Simulation summary

LaLuAl2O6 (#146) was studied in DFT (PBE), where its lattice constant a equals 5.333 Å, its lattice constant c equals 13.13 Å, its density equals 7.145 g/cm³, its mean distance to the nearest neighbour equals 1.987 Å, its shortest distance from Al to its first shell of neighbours equals 1.900 Å and its longest distance from Al to its first shell of neighbours equals 1.958 Å.

Within MACE-MPA-0 (machine-learned potential), Tl3Cl2Br (#187) is found to have a lowest optical phonon at the zone centre (negative if imaginary) of 19.79 cm⁻¹.

Within DFT (PBE), WVSeTe3 (#156) is found to have a magnetic moment of 0.14 μB per atom.

Within PET-OMat-S (machine-learned potential), Cu3Mg2CdSb4 (P-42m) (remark: without LO-TO splitting) is found to have a highest zone-center phonon of 220 cm⁻¹.

InGa3Al4N8 (#8) (+1% uniaxial deformation along [001]) was studied in DFT (PBEsol), where its electron effective mass equals 0.23 electron masses.

CdCrSi (#5) (cell parameters taken from PbCrSi) was studied in DFT (PBEsol) (remark: doubtful), where its mean distance to the nearest neighbour equals 2.520 Å and its mean distance from the Cd site to its first shell of neighbours equals 3.165 Å.

Within HSE06 hybrid DFT, BaPbPI (#25) is found to have a calculated band gap of 0.46 eV.

Within DFT-LDA, BiInO2Se (#107) is found to have a volume of 16.9 Å³ per atom.

A 2D form of TiMoSe3Te was studied in DFT (PBEsol) (remark: doubtful), where its work function equals 5.54 eV.

Within DFT-LDA, Ti3Hf2C2N3 (#139) (ε_biax = +1.6% in the (001) plane) is found to have a volume of 10.7 Å³ per atom.

Sc2InN3 (#139) (-1.5% uniaxial deformation along [001]) was studied in rSCAN, where its calculated band gap equals 0.97 eV.

stannous fluoride (#225) was studied in DFT-LDA, where its volume equals 15.5 Å³ per atom. As measured, SnF2 (P212121) has a volume of 18.11 Å³/atom (diffraction).

TiZrO4 (#166) was studied in r2SCAN meta-GGA (remark: doubtful), where its electron effective mass equals 2.19 electron masses.

Cu3Se2Te (#156) was studied in DFT (PBE) (remark: doubtful: it includes the strain energy of another functional's geometry), where its formation energy equals -0.08 eV per atom.

strontium aluminum niobate (#123) was studied in r2SCAN+rVV10 (remark: doubtful: it includes the strain energy of another functional's geometry), where its formation energy equals -3.35 eV per atom.

HfTiMoN3 (#156) (ε_biax = -3% in the (11-20) plane) was studied in DFT (PBEsol), where its volume equals 9.9 Å³ per atom.

Within optB86b-vdW, a 2D form of WMoS2Se2 (under an in-plane biaxial strain of +0.75%) is found to have an ionization energy of 5.68 eV.

NbWO4 (#65) was studied in PW91 (remark: doubtful: the average over energy may be far from the value at the Fermi level itself, and can even change the other way), where its density of states within about 0.2 eV of the Fermi level equals 0.506 states/eV per atom.

Within r2SCAN meta-GGA, Sr3SeTe2 (#187) (cell parameters taken from Ca3SeTe2) is found to have a mean distance to the nearest neighbour of 3.116 Å and a mean distance from the Sr site to its first shell of neighbours of 3.176 Å.

Within PET-OMAD-S (machine-learned potential), SnBi2Te4 (Cccm) is found to have a volume of 33.9 Å³ per atom.

Within DFT (PBE), zirconium monosilicide (#65) (remark: doubtful: it includes the strain energy of another functional's geometry) is found to have an energy relative to the Pnma structure of 383.5 meV/atom.

WZrS2Te2 (P-6m2) was studied in DFT-LDA, where its density of states within about 0.2 eV of the Fermi level equals 0.513 states/eV per atom.

WZ gallium arsenide (cell parameters taken from AlAs) was studied in WC, where its calculated band gap equals 0.36 eV. In the lab, unstrained GaAs (phase not stated) shows a band gap of 1.43 eV (E0 gap).

Al4Se3S (#156) (ε_biax = +3% in the (0001) plane) was studied in PBE+D3(BJ) (remark: without LO-TO splitting), where its highest zone-center phonon equals 455 cm⁻¹.

MnSbSe2I (#12) (collinear AFM, moments changing sign from one (001) plane to the next) was studied in DFT-LDA, where its magnetic moment equals 0.00 μB per atom.

InGa2AlSb4 (#25) (-1.5% uniaxial deformation along [100]) was studied in PET-OMAD-S (machine-learned potential), where its energy relative to the unstrained cell equals 1.412 meV/atom and its uniaxial stress, positive in tension equals -0.988 GPa.

Hg6Si2O7 (C2/m) (+2% biaxial strain in the (010) plane, other dimensions held) was studied in DFT (PBEsol), where its mean distance to the nearest neighbour equals 1.871 Å, its shortest distance from Hg to its first shell of neighbours equals 2.185 Å and its longest distance from Hg to its first shell of neighbours equals 2.200 Å.

Within DFT-LDA, KCdWNbO6 (#216) is found to have a density of states within about 0.2 eV of the Fermi level of 0.267 states/eV per atom.

zirconium silicate (#65) was studied in DFT-LDA, where its density equals 5.019 g/cm³, its mean distance to the nearest neighbour equals 1.841 Å, its lattice constant a equals 6.337 Å, its lattice constant b equals 6.506 Å, its lattice constant c equals 2.942 Å and its mean distance from the Zr site to its 6 nearest neighbours equals 2.059 Å. In experiments on ZrSiO4 (zircon, I41/amd), the density is 4.69 g/cm³ (298 K).

Within PW91, Au4NF (#215) (remark: without LO-TO splitting) is found to have a highest zone-center phonon of 624 cm⁻¹.

Within DFT (PBEsol), Hf2Nb2CN3 (Pm) (-0.75% biaxial strain in the (001) plane) is found to have a density of states within about 0.2 eV of the Fermi level of 0.313 states/eV per atom, an energy relative to the unstrained cell of 2.176 meV/atom and a mean in-plane stress, positive in tension of -4.095 GPa.

A 2D form of antimony telluride was studied in LAK, where its ionization energy equals 5.15 eV.